γ-FeSi2 (111), 6.2 Å film; RPBE (remark: doubtful); magnetic moment: 0.00 μ_B/atom
ordered Sn0.5Ge0.5Se [Pmc2_1], two-dimensional crystal, 1 layer; rVV10 (remark: doubtful); energy of cleavage: 0.53 J/m²
β-GaTe, two-dimensional crystal, 4 layers; DFT (LDA); calculated band-gap energy: 0.39 eV; vs expt.: GaTe (P63/mmc): smallest direct gap 1.45 eV (film, optical transmission)
HfSeTe [P3m1], neutral V_Hf, 27-atom cell; PBE+D3(BJ); average outward displacement of the defect's nearest neighbors: 0.002 Å; maximum change in position of a host atom: 0.070 Å
Zn2Al5 [C2/m], Sn substituting for Zn, under +1.5% of biaxial strain in the (001) plane ({311} on the underlying cubic axes), 1 in 10; DFT-r2SCAN (remark: doubtful: it includes the strain energy of another functional's geometry); substitutional energy: 0.52 eV
ScNi2Si2 (100) [I4/mmm], 3.8 Å film; DFT-PBE; mean distance to the closest neighbouring atom: 2.306 Å; distance between the top and bottom atomic planes of the slab: 2.440 Å; shortest interatomic distance d_min: 2.231 Å
NbRu2Al [Fm-3m], Ta substituting for Nb, 1 in 8; DFT (LDA) (remark: doubtful: it includes the strain energy of another functional's geometry); substitutional energy: -0.39 eV
rock-salt CdS (110), 17.2 Å film; DFT (LDA) (remark: doubtful: it includes the strain energy of another functional's geometry); surface energy: 0.84 J/m²
ZrGaH3 (001) [Cmcm], 5.5 Å film; DFT (LDA); density of states N(E) averaged over approximately EF ± 0.2 eV: 0.268 states/eV per atom
Ag2CuSn (010) [P2_1/m], 6.8 Å film; DFT-r2SCAN (remark: doubtful: the k-mesh, or the interpolation on it, may be too coarse); density of states N(E) averaged over approximately EF ± 0.2 eV: 0.368 states/eV per atom
Mo3SeS2Te3, two-dimensional crystal; DFT-PBE (remark: doubtful); ionization energy: 5.41 eV
WB [C2/c]; DFT-PBE; density of states N(E) averaged over approximately EF ± 0.4 eV: 0.312 states/eV per atom
CeNi2SiGe [I4mm], (100) surface, 8.2 Å film; DFT-PBE; WF: 3.90 eV
ThRu2Ge2 [I4/mmm], (100) surface, 6.4 Å film; DFT-r2SCAN; surface energy: 2.04 J/m²
Nb4CN3 [Pm-3m]; PET-OMat-S (machine-learned potential); enthalpy of formation: -0.82 eV per atom
alpha-TiNI [Pmmn], sheet, 2 layers; PBE+rVV10L (remark: doubtful: the k-mesh, or the interpolation on it, may be too coarse); WF: 5.33 eV